O6 Pt1 Sr2 V1 (P4/mmm)
functional: GGA-PBE
average volume per atom: 12.5 Å^3/atom

C4 Ge1 Si3 (Pmm2)
functional: GFN1-xTB (tight binding)
average volume per atom: 12.2 Å^3/atom

Mo1 O6 W1 (P4/n), [100] axis strained uniaxially by -2.25%
functional: PET-OMat-S (machine-learned potential)
average volume per atom: 13.9 Å^3/atom

Al1 B7 N8 (Cmm2), [001] axis strained uniaxially by -2%
functional: PET-OMat-S+D3(BJ) (machine-learned potential)
average volume per atom: 9.2 Å^3/atom

Ag1 As1 I1 P1 (Pmm2)
functional: PET-OMAD-S (machine-learned potential)
remark: doubtful: it relaxed to a cell whose proportions differ from the given one's by over 8%
average volume per atom: 23.1 Å^3/atom

Ge1 Hf1 O8 Zr2 (Amm2), under 3 GPa pressure
functional: PET-OMat-S+D3(BJ) (machine-learned potential)
average volume per atom: 10.9 Å^3/atom

BaHfAu8Sb4 (C2/m)
functional: PET-OMAD-S (machine-learned potential)
average volume per atom: 21.6 Å^3/atom

Au2 Cl1 I5 Rb2 (Cm), (100)-plane biaxial strain: -1%
functional: r²SCAN
average volume per atom: 39.2 Å^3/atom

trigonal tellurium (P3121), (11-20)-plane biaxial strain: +1.5%
functional: PBEsol+D3(BJ)
average volume per atom: 30.5 Å^3/atom
experimental value: unstrained Te (P3121): volume = 33.99 Å³/atom (diffraction)

Mg2SnSiO6 (R3)
functional: r²SCAN
average volume per atom: 9.9 Å^3/atom

alpha-PbF2 (Pnma)
functional: optB88-vdW
average volume per atom: 16.2 Å^3/atom
experimental value: volume = 15.91 Å³/atom (diffraction)

rutile-type chromium dioxide
functional: GGA-PBEsol
remark: not the ground state
average volume per atom: 9.3 Å^3/atom
experimental value: volume = 9.50 Å³/atom (diffraction)

C4 Ta3 Ti1 (Cmmm)
functional: GGA-PBEsol
average volume per atom: 10.7 Å^3/atom

Al2 Eu1 Si2 (P-3m1), [0001] axis strained uniaxially by +1.5%
functional: GGA-PBE
average volume per atom: 21.5 Å^3/atom
experimental value: unstrained Al2 Eu1 Si2 (P-3m1): volume = 21.98 Å³/atom (293 K, diffraction)

nickel stannate (R-3)
functional: rigid-ion Morse (force field)
average volume per atom: 11.3 Å^3/atom

Hf8 N5 (P-4m2), [001] axis strained uniaxially by +2.4%
functional: GGA-PBEsol
average volume per atom: 14.1 Å^3/atom